Experimentally, NiS (hexagonal NiAs-type, low-temperature phase, P63/mmc) has a band gap of 0.15 eV (single crystal, optical reflectivity). At the r2SCAN level, cubic NiS (nickel sulfide) (F-43m) shows a computed band gap of 0.00 eV.